Simulation summary

Crystal, Space group, Method, Result, measured
AgNiF6, P-1, HSE06, calculated min. direct gap 2.17 eV; calculated energy gap including spin-orbit interaction 2.14 eV, -
thiogallate-type cadmium aluminum selenide, -, HSE06, calculated min. direct gap 3.13 eV, "band gap 3.08 eV (13 K, optical energy gap)"